Calculated properties

- KBiNb$_4$O$_4$F$_{16}$ in #34: r²SCANh (remark: without LO-TO splitting) highest optical phonon frequency at Γ 996 cm-1
- magnesium telluride in #194: HSE06 calculated minimum direct energy gap 2.18 eV [measured: MgTe (F-43m): band gap 3.5 eV (quoted in the Experimental column of Table 1)]
- Mo$_3$B$_2$S$_9$ in #189: r²SCAN+rVV10 V/N 18.1 Å³ per atom
- Cs3NiO2(O2) in P-1, temperature: 300: r²SCAN+U (remark: without scattering by spins) lattice thermal conductivity along the most conductive direction at 300 K (BTE, r2SCAN+U) 4.17 W/(m·K), r2SCAN+U BTE mean phonon thermal conductivity at 300 K neglecting phonon-isotope scattering 1.97 W/(m·K), r2SCAN+U phonon thermal conductivity in the a direction at 300 K from Boltzmann transport theory 4.17 W/(m·K), b-axis κ$_L$ at 300 K from the phonon BTE with r2SCAN+U 0.71 W/(m·K), κ$_{ph}$ ∥ c (300 K, BTE, r2SCAN with Hubbard U) 0.69 W/(m·K)
- sodium phosphide in #59: r2SCAN V/N 21.1 Å³ per atom [measured: Na3P (P63/mmc): volume 23.32 Å³/atom (165 K, diffraction)]
- Ba$_2$SrFeMo$_2$O$_9$ in #99: r2SCAN largest site-resolved magnetic moment 3.69 μ_B, saturation magnetisation μ_0M_s 0.00 T, magnitude of the spin polarisation of the Fermi-level density of states 0.00 %, energetic preference for ferromagnetism over the lowest-lying alternative ordering -91.7 meV per magnetic atom
- Ru2ZnIn4Sn in P42/m, temperature: 300: Boltzmann equation in r²SCAN isotropic average of the lattice thermal conductivity tensor at 300 K (Boltzmann transport, r2SCAN meta-GGA) 3.49 W/(m·K), worst-direction phonon thermal conductivity k$_{ph}$ at 300 K (Boltzmann transport, r2SCAN) 3.12 W/(m·K), ratio of largest to smallest principal lattice thermal conductivity at 300 K from the phonon Boltzmann equation at the r²SCAN level 1.18, average frequency-normalised phonon linewidth at 300 K (Boltzmann transport, r2SCAN) 1.26 %, relative coherence contribution to the lattice thermal conductivity at 300 K (BTE, r2SCAN) 5.77 %
- MgBe$_2$P$_2$ in #164: r²SCAN+rVV10 modulus of elasticity in shear 65 GPa, Young's modulus 159 GPa
- BaNb4O6 in P4/mmm: r2SCAN V/N 13.1 Å³ per atom
- CsCuSeS$_3$ in #198: r²SCAN+rVV10 ΔH$_f$ -0.50 eV per atom
- Cu$_5$Co$_4$AlO$_{10}$ in #166: r²SCAN+U modulus of elasticity in shear 76 GPa, Young's modulus 202 GPa
- HgIn in R-3m: r²SCAN+rVV10 ΔH$_f$ -0.03 eV per atom
- orthorhombic beryllium silicon nitride, temperature: 300, bands: hse06, carriers: holes, doping: 19: phonons at Γ and the response to a field (r²SCAN) static dielectric constant used in AMSET 8.4, effective polar optical phonon energy 123 meV
- Nb3Mo4 in R-3m: r2SCAN calculated band-gap energy 0.00 eV
- ZrCoGe in Pnma: r2SCAN ΔH$_f$ -0.69 eV per atom
- ordered Sn$_{0.5}$Ge$_{0.5}$S in #14, temperature: 600, carriers: electrons, doping: 19: r2SCAN n-type power factor anisotropy at 600 K (AMSET, best-axis peak over worst-axis value at the same doping) 4.0, zT_max (n-type, 600 K, assumed κ$_{lat}$) 0.94, conduction-band deformation potential 4.3 eV, high-frequency dielectric constant used as input to AMSET 11.7